PET-OMat-S (machine-learned potential) run on NaLi7Se4 [P-43m] finished: arithmetic mean of the Voigt and Reuss shear moduli = 21.48 GPa, E_Hill = 52.56 GPa, max. Γ phonon freq. (computed cell) = 416.3 cm^-1, mixing energy relative to Li2Se and Na2Se in the Fm-3m structure = 25.52 meV/atom, ν_VRH = 0.223, longitudinal wave velocity of the polycrystalline aggregate = 4.650 km s⁻¹
DFT-LDA run on rock-salt SnTe [Fm-3m] finished: arithmetic mean of the Voigt and Reuss shear moduli = 32.60 GPa, E_Hill = 80.53 GPa, elastic stiffness c11 = 146.3 GPa, elastic stiffness c12 = 2.88 GPa, elastic stiffness c44 = 18.00 GPa, ν_VRH = 0.235 [lab value: shear modulus = 19.7 GPa (ultrasonic pulse echo), Young's modulus = 51.2 GPa (ultrasonic pulse echo), C11 = 112.5 GPa (298 K), C12 = 7.5 GPa (298 K), C44 = 11.33 GPa (rock salt, 300 K), Poisson's ratio = 0.267 (isotropic average of measured elastic constants)]
PET-MAD-S 1.6 (machine-learned potential) run on WIr2Cu [P4/mmm] finished: arithmetic mean of the Voigt and Reuss shear moduli = 116.6 GPa, E_Hill = 301.3 GPa, elastic stiffness c11 = 417.0 GPa, elastic stiffness c12 = 83.86 GPa, elastic stiffness c13 = 211.8 GPa, elastic stiffness c33 = 338.5 GPa
PET-OMAD-S (machine-learned potential) run on rock-salt PbTe [Fm-3m] finished: arithmetic mean of the Voigt and Reuss shear moduli = 19.82 GPa, E_Hill = 50.95 GPa, elastic stiffness c11 = 114.9 GPa, elastic stiffness c12 = 1.93 GPa, elastic stiffness c44 = 8.03 GPa, max. Γ phonon freq. (computed cell) = 71.53 cm^-1 [lab value: shear modulus = 22 GPa (cubic, polycrystal, 293 K, isotropic average from single-crystal data), Young's modulus = 56 GPa (cubic, 293 K, polycrystal average from single-crystal data), C11 = 108 GPa (303.2 K, measured by Houston et al.), C12 = 7.65 GPa (303.2 K, measured by Houston et al.), C44 = 13.4 GPa (300 K)]
PET-OMAD-S (machine-learned potential) run on K4HCl3 [Pm-3m] finished: arithmetic mean of the Voigt and Reuss shear moduli = 10.29 GPa, E_Hill = 25.74 GPa, max. Γ phonon freq. (computed cell) = 366.3 cm^-1, mixing energy relative to KCl and KH in the Fm-3m structure = 16.35 meV/atom, ν_VRH = 0.250, longitudinal wave velocity of the polycrystalline aggregate = 4.063 km s⁻¹
DFT (PBEsol) run on TaP [I41md], pressurized to 8 GPa finished: arithmetic mean of the Voigt and Reuss shear moduli = 129.6 GPa, E_Hill = 331.9 GPa, elastic stiffness c11 = 413.3 GPa, elastic stiffness c12 = 216.8 GPa, elastic stiffness c13 = 175.2 GPa, elastic stiffness c33 = 333.2 GPa
DFT (PBEsol) run on zinc-blende InP [F-43m], +1% biaxial strain in the (110) plane finished: arithmetic mean of the Voigt and Reuss shear moduli = 31.92 GPa, E_Hill = 81.84 GPa, strain energy = 2.026 meV/atom, average in-plane stress (tensile positive) = 1.268 GPa, ν_VRH = 0.282 [lab value: unstrained InP (F-43m): shear modulus = 34 GPa, Young's modulus = 86 GPa, Poisson's ratio = 0.36]
PET-OMAD-S (machine-learned potential) run on SrMg2Sb2 [C2/m] finished: arithmetic mean of the Voigt and Reuss shear moduli = 25.43 GPa, E_Hill = 62.49 GPa, max. Γ phonon freq. (computed cell) = 268.5 cm^-1, ν_VRH = 0.229, longitudinal wave velocity of the polycrystalline aggregate = 4.113 km s⁻¹, speed of sound (shear waves, polycrystal) = 2.440 km s⁻¹
DFT (PBEsol) run on Ga2AlSbAs2 [I-4m2] finished: arithmetic mean of the Voigt and Reuss shear moduli = 36.85 GPa, E_Hill = 92.58 GPa, elastic stiffness c11 = 121.0 GPa, elastic stiffness c12 = 24.14 GPa, elastic stiffness c13 = 46.20 GPa
PET-OMat-S (machine-learned potential) run on HfSiC2 [R3m] (remark: doubtful: the cell is unstable against strain in DFT) finished: arithmetic mean of the Voigt and Reuss shear moduli = 53.00 GPa, E_Hill = 143.1 GPa, elastic stiffness c11 = 272.7 GPa, elastic stiffness c12 = 85.84 GPa, elastic stiffness c13 = 95.71 GPa, elastic stiffness c33 = 343.8 GPa
DFT (PBEsol) run on In2GaN3 [P-3m1] finished: arithmetic mean of the Voigt and Reuss shear moduli = 94.65 GPa, E_Hill = 243.8 GPa, elastic stiffness c11 = 322.4 GPa, elastic stiffness c12 = 151.7 GPa, elastic stiffness c13 = 96.74 GPa
PET-OMAD-S (machine-learned potential) run on MgCd3Te4 [P-43m] finished: arithmetic mean of the Voigt and Reuss shear moduli = 12.09 GPa, E_Hill = 32.83 GPa, max. Γ phonon freq. (computed cell) = 241.3 cm^-1, mixing energy relative to CdTe and MgTe in the F-43m structure = 3.177 meV/atom, ν_VRH = 0.358, longitudinal wave velocity of the polycrystalline aggregate = 3.203 km s⁻¹
SevenNet-l3i5 (machine-learned potential) run on Ru5Ir [R32] finished: arithmetic mean of the Voigt and Reuss shear moduli = 92.94 GPa, E_Hill = 254.0 GPa, elastic stiffness c11 = 425.6 GPa, elastic stiffness c12 = 261.0 GPa, elastic stiffness c13 = 248.9 GPa, elastic stiffness c33 = 492.1 GPa
DFT-LDA run on Pd [Fm-3m] finished: arithmetic mean of the Voigt and Reuss shear moduli = 55.15 GPa, E_Hill = 153.1 GPa, elastic stiffness c11 = 268.6 GPa, elastic stiffness c12 = 207.5 GPa, elastic stiffness c44 = 81.88 GPa, ν_VRH = 0.388 [lab value: shear modulus = 43 GPa (polycrystal, coarse-grained, fully dense), Young's modulus = 112 GPa (fcc, 298 K), C11 = 222.13 GPa (single crystal, 293 K, ultrasonic), C12 = 176 GPa (fcc, 298 K), C44 = 72 GPa (single crystal), Poisson's ratio = 0.39 (polycrystal, 295 K)]
MACE-MPA-0 (machine-learned potential) run on Zr2VN3 [P-3m1] finished: arithmetic mean of the Voigt and Reuss shear moduli = 112.6 GPa, E_Hill = 291.3 GPa, elastic stiffness c11 = 393.4 GPa, elastic stiffness c12 = 151.5 GPa, elastic stiffness c13 = 168.0 GPa, elastic stiffness c33 = 356.8 GPa
PET-OMAD-S (machine-learned potential) run on Rh2AlZn [P4/mmm] finished: arithmetic mean of the Voigt and Reuss shear moduli = 96.70 GPa, E_Hill = 248.3 GPa, max. Γ phonon freq. (computed cell) = 327.9 cm^-1, mixing energy relative to RhZn and RhAl in the Pm-3m structure = -46.77 meV/atom, ν_VRH = 0.284, longitudinal wave velocity of the polycrystalline aggregate = 5.818 km s⁻¹
DFT (PBEsol) run on rock-salt BaTe [Fm-3m] finished: arithmetic mean of the Voigt and Reuss shear moduli = 17.79 GPa, E_Hill = 45.06 GPa, elastic stiffness c11 = 78.53 GPa, elastic stiffness c12 = 8.98 GPa, elastic stiffness c44 = 10.96 GPa, max. Γ phonon freq. (computed cell) = 103.1 cm^-1
DFT (PBEsol) run on dolomite-type MgB2SnO6 finished: arithmetic mean of the Voigt and Reuss shear moduli = 84.35 GPa, E_Hill = 212.4 GPa, elastic stiffness c11 = 331.0 GPa, elastic stiffness c12 = 104.2 GPa, elastic stiffness c13 = 79.88 GPa
DFT (PBEsol) run on BN [F-43m], pressurized to 6 GPa finished: arithmetic mean of the Voigt and Reuss shear moduli = 398.7 GPa, E_Hill = 902.0 GPa, elastic stiffness c11 = 819.8 GPa, elastic stiffness c12 = 201.3 GPa, elastic stiffness c44 = 472.6 GPa [lab value: BN (cubic (c-BN), F-43m) at ambient pressure: C12 = 190 GPa; BN (cubic, F-43m) at ambient pressure: Young's modulus = 850 GPa (ceramic, 298 K), C11 = 820 GPa (298 K), C44 = 480 GPa; BN (zincblende, F-43m) at ambient pressure: shear modulus = 399 GPa (single crystal, Brillouin scattering)]
AM05 run on BaMg2Bi2 [P-3m1] finished: arithmetic mean of the Voigt and Reuss shear moduli = 22.44 GPa, E_Hill = 55.62 GPa, elastic stiffness c11 = 66.21 GPa, elastic stiffness c12 = 20.86 GPa, elastic stiffness c13 = 21.14 GPa
DFT (PBEsol) run on zinc-blende BeSe, pressurized to 10 GPa finished: arithmetic mean of the Voigt and Reuss shear moduli = 60.18 GPa, E_Hill = 154.1 GPa, elastic stiffness c11 = 171.5 GPa, elastic stiffness c12 = 89.78 GPa, elastic stiffness c44 = 77.99 GPa
PET-OMAD-S (machine-learned potential) run on IrPt3 [Pm-3m] finished: arithmetic mean of the Voigt and Reuss shear moduli = 99.65 GPa, E_Hill = 268.7 GPa, max. Γ phonon freq. (computed cell) = 197.1 cm^-1, enthalpy of mixing ΔH_mix with respect to pure Fm-3m platinum and Fm-3m iridium = 63.29 meV/atom, ν_VRH = 0.348, longitudinal wave velocity of the polycrystalline aggregate = 4.426 km s⁻¹
PET-OMAD-S (machine-learned potential) run on Ca4Se3O [Pm-3m] finished: arithmetic mean of the Voigt and Reuss shear moduli = 38.45 GPa, E_Hill = 93.79 GPa, max. Γ phonon freq. (computed cell) = 254.8 cm^-1, ν_VRH = 0.220, longitudinal wave velocity of the polycrystalline aggregate = 5.338 km s⁻¹, speed of sound (shear waves, polycrystal) = 3.200 km s⁻¹
PET-OMAD-S (machine-learned potential) run on Ga2PSb [P3m1] finished: arithmetic mean of the Voigt and Reuss shear moduli = 31.08 GPa, E_Hill = 79.66 GPa, elastic stiffness c11 = 103.6 GPa, elastic stiffness c12 = 44.14 GPa, elastic stiffness c13 = 29.40 GPa, elastic stiffness c33 = 134.7 GPa
DFT (PBEsol) run on zinc-blende BP finished: arithmetic mean of the Voigt and Reuss shear moduli = 163.2 GPa, E_Hill = 370.4 GPa, elastic stiffness c11 = 345.6 GPa, elastic stiffness c12 = 81.01 GPa, elastic stiffness c44 = 187.7 GPa, max. Γ phonon freq. (computed cell) = 811.2 cm^-1 [lab value: shear modulus = 136 GPa, Young's modulus = 324 GPa, C11 = 315 GPa (zincblende), C12 = 100 GPa (zincblende, 298 K, Brillouin scattering), C44 = 190 GPa (single crystal, picosecond interferometry at room temperature)]
PET-MAD-S 1.6 (machine-learned potential) run on BiScInN3 [I4mm] finished: arithmetic mean of the Voigt and Reuss shear moduli = 69.58 GPa, E_Hill = 176.0 GPa, elastic stiffness c11 = 319.1 GPa, elastic stiffness c12 = 77.04 GPa, elastic stiffness c13 = 107.0 GPa, elastic stiffness c33 = 102.7 GPa
PET-OMAD-S (machine-learned potential) run on CaAgTeF [P4/nmm] finished: arithmetic mean of the Voigt and Reuss shear moduli = 22.87 GPa, E_Hill = 60.61 GPa, elastic stiffness c11 = 95.32 GPa, elastic stiffness c12 = 42.47 GPa, elastic stiffness c13 = 44.44 GPa, elastic stiffness c33 = 71.39 GPa
DFT (PBEsol) run on Sn2GeSi [P-4m2], (001) plane strained biaxially by +3.6% finished: arithmetic mean of the Voigt and Reuss shear moduli = 33.08 GPa, E_Hill = 80.38 GPa, elastic stiffness c11 = 93.17 GPa, elastic stiffness c12 = 14.59 GPa, elastic stiffness c13 = 34.19 GPa, elastic stiffness c33 = 70.95 GPa
DFT (PBEsol) run on MgTiS3 [R-3] finished: arithmetic mean of the Voigt and Reuss shear moduli = 34.50 GPa, E_Hill = 90.36 GPa, elastic stiffness c11 = 130.4 GPa, elastic stiffness c12 = 56.98 GPa, elastic stiffness c13 = 53.85 GPa
PBE+D3(BJ) run on B2NP [Amm2], uniaxial strain ε = -4.5% along [100] finished: arithmetic mean of the Voigt and Reuss shear moduli = 70.83 GPa, E_Hill = 185.8 GPa, strain energy = 31.09 meV/atom, stress along the uniaxial loading direction (positive for tension) = -19.18 GPa, ν_VRH = 0.312
PET-OMAD-S (machine-learned potential) run on fcc La finished: arithmetic mean of the Voigt and Reuss shear moduli = 1.61 GPa, E_Hill = 4.74 GPa, elastic stiffness c11 = 30.50 GPa, elastic stiffness c12 = 26.46 GPa, elastic stiffness c44 = 1.39 GPa, max. Γ phonon freq. (computed cell) = 57.79 cm^-1 [lab value: C11 = 34.5 GPa (fcc, single crystal, 298 K, metastable fcc phase), C12 = 20.4 GPa (fcc, single crystal, 298 K, metastable fcc phase), C44 = 18 GPa (fcc); La (hexagonal, P63/mmc): Young's modulus = 38.4 GPa (298 K); La (α, dhcp, P63/mmc): shear modulus = 14.3 GPa]
PET-OMAD-S (machine-learned potential) run on aurostibite (AuSb2), pressurized to 4 GPa finished: arithmetic mean of the Voigt and Reuss shear moduli = 26.02 GPa, E_Hill = 71.95 GPa, elastic stiffness c11 = 144.6 GPa, elastic stiffness c12 = 80.59 GPa, elastic stiffness c44 = 22.65 GPa, ν_VRH = 0.382